Crystal	Symmetry	Functional	Result	observed
rhombohedral perovskite CsGeCl₃	-	DFT (r2SCAN)	computed E_g (direct) 2.41 eV	-
CuCo₂O₄	No. 141	r2SCANh	computed E_g (direct) 1.87 eV; theoretical density 6.41 g cm⁻³	CuCo2O4 (spinel, Fd-3m): optical gap = 1.38 eV (powder, direct transition, 32 nm crystallites, diffuse reflectance)
CmBO₃	No. 11	hybrid DFT (HSE06)	computed E_g (direct) 5.94 eV	-
Cs₂PbLa₂S₅	No. 160	hybrid DFT (HSE06)	computed E_g (direct) 2.41 eV	-
Rb₂ZrSe₆	No. 143	hybrid DFT (HSE06)	computed E_g (direct) 2.34 eV	-
Li2CO3	P63/mcm	hybrid DFT (HSE06)	computed E_g (direct) 6.40 eV; theoretical density 2.53 g cm⁻³; decomposition energy ΔE_d (compound minus competing phases) 73 meV/atom	Li2CO3 (C2/c): optical gap = 7.5 eV (roughly, between 7.1 and 7.6 eV by the onset's assumed shape, at 295 K, by reflection electron energy loss spectroscopy), density = 2.11 g/cm³ (273 K)
Ba₂MnIF₅	No. 12	DFT (r2SCAN)	computed E_g (direct) 3.62 eV	-
CeTi₂O₆	No. 12	DFT-PBE	computed E_g (direct) 1.94 eV	band gap = 2.7 eV
PbCl₂·2H₂O	No. 1	r2SCAN+rVV10	computed E_g (direct) 4.50 eV	-
tetragonal NaGdW₂O₈	No. 82	DFT (r2SCAN)	computed E_g (direct) 4.40 eV	-
RbNaSiF₆	No. 216	hybrid DFT (HSE06)	computed E_g (direct) 9.57 eV	-
InAs	-	hybrid DFT (HSE06)	computed E_g (direct) 0.35 eV	band gap = 0.35 eV (zincblende, 300 K)